Simulation summary

compound & space group & system & functional & remark & result & measured \\
\hline
MnFeAl2 & P4/mmm & (110) surface, 8.1 Å film & LDA & - & magnetization M 0.85 μB/atom & - \\
CuPt-ordered GaAlAs2 & R3m & neutral V_As defect (next to 1 Al and 3 Ga), 28-atom supercell & GGA-PBEsol & - & average nearest-neighbor outward relaxation at the defect site -0.282 Å; maximum host-atom displacement 0.305 Å & - \\
Ag9In2Sn & P-3m1 & Hg_In defect, with 25% mercury & SCAN & - & N(E) within ~0.4 eV of E_F 0.284 states/eV per atom & - \\
Zn2SeTe & P3m1 & - & HSE06@PBE & - & calculated E_g 1.23 eV & ZnSe0.5Te0.5 (alloy, F-43m): band gap 2.3 eV \\
Ba3Mn2O8 & R-3m & - & GGA-PBEsol & doubtful & calculated largest energy gap near the Fermi level 1.337 eV & - \\
Ti2GaAl(110) surface & Pmmm & film thickness 4.6 Å & GGA-PBEsol & - & specific surface energy 1.89 J/m2 & - \\
TiSiO4 & Cmmm & - & GGA-PBE & doubtful & average high-frequency dielectric constant 5.617 & - \\
Li2CuW2O8 & P-1 & - & GGA-PBE & - & a-axis lattice constant 5.092 Å; unit-cell edge length b 5.475 Å; cell parameter along the c axis 5.972 Å & a = 4.962, b = 5.492, c = 5.884 Å (powder XRD, on the paper's own axes) \\
rock-salt LiBr & - & - & GGA-PBEsol & - & a-axis lattice constant 5.410 Å & a = 5.5 Å (rock-salt, powder X-ray diffraction) \\
ZrNiSi2 & Pmn21 & (010) surface, 11.4 Å film & MACE-MPA-0 (machine-learned potential) & - & specific surface energy 1.96 J/m2 & - \\
Si4C & I-4m2 & (100) surface, 7.0 Å film & r²SCAN & - & N(E) within ~0.2 eV of E_F 0.160 states/eV per atom & - \\
WTiSiGe & Pmm2 & Nb_W defect, 1-in-8 replacement & GGA-PBEsol & - & N(E) within ~0.4 eV of E_F 0.481 states/eV per atom & - \\
SbVC2 & R3m & - & SCAN & doubtful: the gap is so narrow that the bands may be crossed or inverted & calculated min. direct gap 0.796 eV & - \\
CoAg & P63/mmc & - & PET-OMat-S (machine-learned potential) & - & formation energy from the elements 0.44 eV/atom & - \\
LuBa2Cu3O6 & P4/mmm & - & r2SCAN+D4 & doubtful: it includes the strain energy of another functional's geometry & formation energy from the elements -2.13 eV/atom & - \\
ZnSiN2(11-20) surface & R3m & film thickness 7.6 Å & HSE06@PBE & - & electron affinity (EA) 3.90 eV & - \\
ScZnAlO4 & R3m & Cu_Zn defect, 1 in every 4, with -3% equibiaxial strain parallel to (0001) in the ordered crystal's frame & HSE03 & - & calculated largest energy gap near the Fermi level 2.957 eV; calculated E_LUMO − E_HOMO 0.000 eV; total spin magnetic moment of the cell 1 μB; maximum local spin moment 0.632 μB & - \\
SiGe & Cm & As_Ge defect (next to 3 Ge and 1 Si), 8.33% arsenic-substituted, -1% equibiaxial strain in (10-10) ∥ cubic {211} & GGA-PBEsol & - & a-axis lattice constant 6.852 Å; unit-cell edge length b 3.892 Å; cell parameter along the c axis 9.521 Å; average distance from the dopant site to its 4 nearest neighbors 2.460 Å; atomic volume change ΔΩ/Ω_0 0.425 % & - \\
KLaTi2O6(100) surface & I-42m & film thickness 10.9 Å & GGA-PBEsol & - & ⟨d_NN⟩ 1.991 Å; slab thickness d between the centres of the outermost atoms 10.26 Å; min. internuclear distance 1.769 Å & - \\
WP & I4_1md & - & GGA-PBEsol & - & average volume per atom 14.3 Å³/atom & WP (Pnma): volume 14.39 Å³/atom (diffraction) \\
dhcp Al(10-10) surface & P6_3/mmc & film thickness 7.4 Å & LDA & - & work function 4.02 eV & Al (phase not stated): work function 4.2 eV (mean of literature values) \\
WC-type TaN & - & neutral V_N defect, Ta-rich chemical potentials, 36 atoms per supercell, biaxial ε_∥ = -1% in (0001) & GGA-PBEsol & - & formation energy E_f 2.46 eV & - \\
AlAs & - & (110) thin film, thickness of about 8 Å, with substitution of the outermost As by P & GGA-PBEsol & - & ionization potential (IP) 5.54 eV & - \\
NaBiZr2O6 & C2/m & - & TPSS & doubtful: it includes the strain energy of another functional's geometry & formation energy from the elements -2.54 eV/atom & - \\
Hg2STe(11-20) surface & R3m & film thickness 6.6 Å & r²SCAN & - & calculated E_g 1.01 eV & - \\
Ga5AlAs6 & R3 & neutral As_Al defect, 48-atom supercell & LDA & - & calculated E_LUMO − E_HOMO 0.000 eV & - \\
anatase-type ZrO2(001) surface & - & film thickness 5.4 Å & GGA-PBE & - & electron affinity (EA) 2.36 eV & ZrO2 (phase not stated): electron affinity 2.07 eV \\
WSiC2 & P3m1 & - & GGA-PBE & - & N(E) within ~0.2 eV of E_F 0.271 states/eV per atom; Fermi-surface average of v_F 4.555 10⁵ m/s; VRH shear modulus G 110.2 GPa; VRH Young's modulus 284.0 GPa; C11 398.5 GPa; C12 129.3 GPa & - \\
SnPbSe2 & P4/mmm & neutral Se-on-Pb antisite, 32-atom cell, from the pure elements & MACE-MPA-0 (machine-learned potential) & - & formation energy E_f 2.39 eV & - \\
CdZnS2 & R3m & - & GGA-PBEsol & - & a-axis lattice constant 3.938 Å; cell parameter along the c axis 39.22 Å; ρ_calc 4.577 g/cm3; ⟨d_NN⟩ 2.390 Å; min. internuclear distance 2.315 Å & - \\
HfNi4As2 & - & (001) thin film, thickness: approx. 8 Å, indexing: ordered cell & revPBE & - & N(E) within ~0.2 eV of E_F 0.855 states/eV per atom & - \\
GaAlAsSb & P3m1 & (11-20) surface, 8.5 Å film & HSE06 & - & calculated E_g 1.79 eV & - \\